## Ca2 Se3 Sr1 (space group P-3m1), on the lattice of SrCa2S3
DD-RSH-CAM results
computed lowest direct bandgap: 4.081 eV

## CsGaSbH (space group P3m1)
PBEsol+SOC results
computed lowest direct bandgap: 0.338 eV

## cubic perovskite KTaO3, +1.5% biaxial strain in the (110) plane, other dimensions held
WC results
computed lowest direct bandgap: 2.594 eV
experimental value: unstrained KTaO3 (Pm-3m): smallest direct gap = 4.15 eV (295 K, spectroscopic ellipsometry)

## Ca1 Pb2 Sn1 Te4 (space group P2/m), -1.2% uniaxial strain along [001]
DD-r²SCANH results
computed lowest direct bandgap: 0.886 eV

## Mg1 S3 Zn2 (space group P31m)
GW (G0W0@r²SCAN) results
computed lowest direct bandgap: 4.050 eV

## Ag1 Pb1 Rh1 S4 (space group Imma)
LDA results
computed lowest direct bandgap: 0.188 eV

## Cs1 I6 In2 Rb1 (space group Cm)
DSH results
computed lowest direct bandgap: 4.389 eV

## Cu1 Na2 Rb1 Se2 (space group I4mm)
HSE06 results
computed lowest direct bandgap: 3.195 eV
median of the optical transition energies: 6.377 eV

## Al1 Ga2 N1 P2 (space group I-4m2)
SCAN0 results
computed lowest direct bandgap: 2.408 eV

## cassiterite (SnO2)
WC results
computed lowest direct bandgap: 0.934 eV
experimental value: band gap = 3.5 eV (rutile)

## B1 C4 Cu1 N4 (space group P-43m)
HISS results
computed lowest direct bandgap: 5.637 eV

## Hf1 S2 Se4 Zr2 (space group P3m1), at 6 GPa
HSE06+D3(BJ) results
computed lowest direct bandgap: 1.319 eV

## Al1 Ba2 O6 Ta1 (space group Fm-3m), at 4 GPa
HSE06 results
computed lowest direct bandgap: 5.209 eV

## Cu2 La1 S4 Y1 (space group P-3m1), +0.75% biaxial strain in the (11-20) plane
M11 results
computed lowest direct bandgap: 8.211 eV

## Bi3 Br2 I1 Sr6 (space group C2/m)
HSE06 results
computed lowest direct bandgap: 1.297 eV

## Al1 B2 N3 (space group Cmc21), at 4 GPa
HSE06 results
computed lowest direct bandgap: 6.085 eV

## Ca1 O8 Sn1 Sr1 Ti2 (space group Cm)
SCAN0 results
computed lowest direct bandgap: 5.888 eV

## Mg3 Mo1 O6 (space group R3)
PBEsol results
computed lowest direct bandgap: 2.680 eV

## Be2 Ge1 P4 Sn1 (space group I-4), -1.5% biaxial strain in the (001) plane
DD-RSH-CAM results
computed lowest direct bandgap: 1.824 eV

## Mg4STe3 (space group Cm), -1% biaxial strain in the (001) plane
rMS-RPBEl results
computed lowest direct bandgap: 2.463 eV

## S2 Sb2 Se1 (space group R-3m), -0.75% biaxial strain in the (0001) plane
TASK results
computed lowest direct bandgap: 1.207 eV
experimental value: S2 Sb2 Se1 (alloy, Pnma): band gap = 1.42 eV (film, optical transmission)

## spinel MgSc2Se4
TASK results
computed lowest direct bandgap: 2.314 eV
experimental value: band gap = 2.3 eV (powder, optical absorption)

## In2 Te3 (space group I41md)
HSE06 results
computed lowest direct bandgap: 2.039 eV
experimental value: In2 Te3 (F-43m): smallest direct gap = 1.14 eV (298 K)

## Au1 I1 Li2 (space group Fm-3m)
HSE06 results
computed lowest direct bandgap: 0.308 eV

## Li1 Na1 Se3 Zr1 (space group C2/m), +1.6% biaxial strain in the (001) plane, other dimensions held
DD-RSH-CAM results
computed lowest direct bandgap: 2.575 eV

## SrPbSe2 (space group P4/mmm)
r2SCAN results
computed lowest direct bandgap: 1.187 eV

## Ag2 Cd1 S4 Si1 (space group Pmn21), +3.6% shear strain between [010] and [100]
PBEsol+D3(BJ) results
computed lowest direct bandgap: 1.287 eV
experimental value: unstrained Ag2 Cd1 S4 Si1 (Pmn21): band gap = 2.56 eV (powder, diffuse reflectance)

## Be2Ge2P3Sb (space group C2), on the lattice of Be2Ge2P3As
HSE06 results
computed lowest direct bandgap: 1.275 eV

## Fr2CuAgO4 (space group Amm2), +3% uniaxial strain along [100]
HSE06 results
computed lowest direct bandgap: 3.008 eV
E_strain: 9.364 meV atom⁻¹
uniaxial stress σ (positive in tension): 4.066 GPa

## 1T-TiS2 (space group P-3m1), +3.6% shear strain between [1-100] and [11-20]
HSE06+D3(BJ) results
remark: doubtful
computed lowest direct bandgap: 0.807 eV

## Mg2V2O7 (space group P-1), +1.6% uniaxial strain along [100], other dimensions held
HISS results
computed lowest direct bandgap: 5.029 eV

## O1 Tl1 (space group I4/mmm), on the lattice of InO
HSE06 results
computed lowest direct bandgap: 0.175 eV